1. Al2NiIr2MnSc2 [P-4m2]: BLYP net magnetic moment μ 0.20 μB/atom
2. InSmTe2 [R-3m]: rMS-RPBEl net magnetic moment μ 1.38 μB/atom
3. MnS6F2 [C2/m], -3.6% biaxial strain in the (010) plane, other dimensions held: M11 net magnetic moment μ 0.56 μB/atom
4. CoPtFeMn [Imm2], -3.6% [100] uniaxial strain: hybrid DFT (HSE06) (remark: doubtful: it relaxed to a cell whose proportions differ from the given one's by over 8%) net magnetic moment μ 0.00 μB/atom
5. MnNi5Ga6 [Immm]: hybrid DFT (HSE06) (remark: not the ground state) net magnetic moment μ 0.31 μB/atom
6. Cu3NiCo4 [R-3m]: DFT (r2SCAN) net magnetic moment μ 0.96 μB/atom
7. Ni5Pd [P-62m], in the MnNi5 lattice: DFT (r2SCAN) net magnetic moment μ 0.66 μB/atom
8. CsCl-type cobalt monosilicide [Pm-3m], ferromagnetic: hybrid DFT (HSE06) net magnetic moment μ 0.47 μB/atom
9. VNi2PO7 [Cm], 120° spiral spin structure: PBEsol+U net magnetic moment μ 0.00 μB/atom
10. MnRu5Ga4 [P4/mmm]: optB86b-vdW net magnetic moment μ 0.22 μB/atom
11. In2NiO4 [Imma], in the NiGa2O4 lattice: hybrid DFT (HSE06) net magnetic moment μ 0.29 μB/atom
12. Rb2NaMnH6 [P-3m1]: DFT (PBEsol) net magnetic moment μ 0.20 μB/atom
13. CaCr2S4 [P2/m], spins parallel: TASK net magnetic moment μ 0.86 μB/atom
14. MnSbS2Br [C2/m], (001) in-plane biaxial strain of -1%: DFT (PBEsol) net magnetic moment μ 1.00 μB/atom
15. PdCo [R-3m], 9 GPa: PBEsol+SOC net magnetic moment μ 1.06 μB/atom; vs measured: PdCo (alloy, Fm-3m) at ambient pressure: saturation moment per atom 1.165 μB (magnetic induction)
16. CaCoCu4O6 [Pmm2]: MVS net magnetic moment μ 0.23 μB/atom
17. Ni2PtFeCr2 [P4mm]: PBEsol+SOC net magnetic moment μ 0.54 μB/atom
18. In3Cr2Hf3 [Immm], ferromagnetic: DFT (PBEsol) net magnetic moment μ 0.52 μB/atom
19. Ni4PtPd2Co [P4/mmm]: hybrid DFT (HSE06) net magnetic moment μ 0.84 μB/atom
20. rhombohedral lanthanum iron oxide [R-3c], +2% [11-20] uniaxial strain: DFT (LDA) (remark: doubtful: the cells may differ in a second way, such as a distortion that only some of them made, so their differences needn't come from the stated change) net magnetic moment μ 0.80 μB/atom; vs measured: unstrained LaFeO3 (orthorhombic perovskite, Pnma): saturation moment per atom 0.0088 μB (single crystal, in a saturating field, weak ferromagnetic moment of canted antiferromagnet, bulk)
21. hematophanite (Fe3Pb4O8Cl), 3 GPa: DFT (r2SCAN) net magnetic moment μ 0.92 μB/atom
22. Al2RhFe [P4/mmm], in the FeCoAl2 lattice: DFT (LDA) net magnetic moment μ 0.06 μB/atom
23. Fe2Pd [P-3m1], on the lattice of Fe2Ni: DFT (r2SCAN) net magnetic moment μ 2.06 μB/atom
24. BaEu2Cu6Al3 [C2/m], +3.6% biaxial strain in the (010) plane, other dimensions held: DFT (r2SCAN) net magnetic moment μ 1.23 μB/atom